DFT results

When rocksalt gadolinium(III) nitride (external pressure of 8 GPa) is calculated with DFT-PBE, the near-Fermi-level density of states (DOS, window half-width ≈ 0.2 eV) is 0.054 states/eV per atom, the spin polarisation near the Fermi level is 72.85 % and the maximum atom-resolved spin moment is 7.123 μB. When GdN (Fm-3m) is measured, the ordered moment is 7 μB (film, 79.4 nm, for Gd, SQUID saturation magnetisation).